DFT results

Within LDA, trigonal Ti₂N₂Te (P3̄m1, No. 164) is found to have a DOS within ~0.2 eV of EF of 0.333 states/eV per atom.
trigonal V₄FeAl₂O (P3̄m1, No. 164) was studied in r2SCAN, where its volume equals 12 Å³ per atom.
Within PBEsol, monoclinic MoPd₃Ni (C2/c, No. 15) is found to have a DOS within ~0.2 eV of EF of 0.903 states/eV per atom.
orthorhombic Mg₃STe₂ (Imm2, No. 44) was studied in r2SCAN, where its volume equals 30 Å³ per atom.
As measured, SiC (24-layer polytype, R3m) has a volume of 10.37 Å³/atom (diffraction). Within SCAN+rVV10, SiC (P-4m2) is found to have a volume of 10 Å³ per atom.
Within MACE-MPA-0+D3(BJ) (machine-learned potential), monoclinic ordered SnS₁.₅Se₀.₅ (Pm, No. 6) is found to have an energy relative to the Cm ordering of 1.952 meV atom⁻¹.
Within TM, monoclinic WAs₂ (C2/m, No. 12) is found to have a DOS within ~0.2 eV of EF of 0.388 states/eV per atom.
trigonal RuCu₂Al₃ (P3̄m1, No. 164) was studied in RPA@r²SCAN, where its formation energy per atom equals -0.4 eV atom⁻¹.
MoPt4Ni3 (I4/mmm) (at 6 GPa) was studied in r2SCAN, where its volume equals 13 Å³ per atom.
Measurements on Ti3Au (A15, Pm-3n) find a band gap of 0 eV (a metal, no gap). Within vdW-DF-cx, L12 Ti₃Au is found to have a theoretical E_gap of 0.0 eV.
Within rev-vdW-DF2, trigonal SnPt₂SSe₅ (P3m1, No. 156) is found to have a volume of 22 Å³ per atom.
Sc3In3SnSe8 (R-3m) (at 2 GPa) was studied in r2SCAN, where its volume strain εV equals -5.354 %.
Within HSE06, tetragonal CsNa₂VO₄ (I4̄2m, No. 121) (remark: doubtful) is found to have an orientationally averaged effective hole mass (harmonic average) of 2.149 m_0.
tetragonal CrNi₅Cu₂ (I4/mmm, No. 139) was studied in PBEsol, where its volume equals 11 Å³ per atom.
AlB4N5 (I-4m2) was studied in r2SCAN, where its CBM effective mass equals 0.49 m_0.
Cs2Li4Ac2BiSb3 (Cm) was studied in HSE06, where its formation energy per atom equals -0.9 eV atom⁻¹.